Simulation summary

Crystal	Space group	System	observed	Method	Remark	Highest phonon wavenumber at q = 0 (without LO–TO splitting) [cm^-1]
cooperite (PtS)	-	-	-	MACE-MPA-0 (machine-learned potential)	without LO-TO splitting	394
SeTeZn2	R3m	-	-	PBE	without LO-TO splitting	199
C5GeSi4	R3m	-	-	PET-OMat-S (machine-learned potential)	without LO-TO splitting	903
NbN	Fm-3m	-	-	PET-MAD-S 1.6 (machine-learned potential)	without LO-TO splitting	374
tetragonal O3W	P4/nmm	-	-	MACE-MPA-0 (machine-learned potential)	without LO-TO splitting	977
trigonal Te	P3121	at 4.5 GPa	Te (trigonal, P3121) at ambient pressure: highest zone-centre phonon = 140 cm⁻¹ (300 K, Raman scattering)	r2SCAN+rVV10	without LO-TO splitting	136
C2MoSi	P3m1	-	-	PET-MAD-S 1.6 (machine-learned potential)	without LO-TO splitting	820
SeSn2Te	R-3m	-	-	PBE	without LO-TO splitting	125
MgGe2ZrO5	P3m1	+1.5% biaxial strain in the (0001) plane	-	rVV10	without LO-TO splitting	627
HfSi4Ta3	Pm	-	-	PET-OMat-S (machine-learned potential)	without LO-TO splitting	436
SiSn	Fm-3m	biaxial ε∥ = +1.5%, (001) plane	-	GFN1-xTB (tight binding)	without LO-TO splitting	316
alpha-OPb	-	-	-	rVV10	without LO-TO splitting	387
AsGa2P	P-4m2	-	-	PET-OMAD-S (machine-learned potential)	without LO-TO splitting	352
O4SiTi	Cmmm	-2.25% biaxial strain in (010), no Poisson relaxation	-	rigid-ion Morse (force field)	without LO-TO splitting	1011
Cd3HgS3Se	P3m1	-	-	Stillinger-Weber (force field)	without LO-TO splitting	370
ZnSnO3	R32	-	-	rigid-ion Morse (force field)	without LO-TO splitting	771
L12 LaPb3	-	-	-	AM05	without LO-TO splitting	115
HfSiTe	P4/nmm	-	-	vdW-DF-cx	without LO-TO splitting	328
Co2Ag	I4/mcm	-	-	PET-OMat-S (machine-learned potential)	without LO-TO splitting	298
MoO6W	P4mm	-	-	MACE-MPA-0 (machine-learned potential)	without LO-TO splitting	964
CaF2	Pmc21	-	CaF2 (fluorite, Fm-3m): highest zone-centre phonon = 323 cm⁻¹ (single crystal, 300 K, Raman spectroscopy)	PBEsol	without LO-TO splitting	406
MnP2Sr	P4/nmm	-	-	PET-OMat-S (machine-learned potential)	not the ground state; without LO-TO splitting	388
BClN2Ti	I-4m2	-	-	PET-MAD-S 1.6 (machine-learned potential)	without LO-TO splitting	1586
Hg2STe	P3m1	-	-	Stillinger-Weber (force field)	without LO-TO splitting	329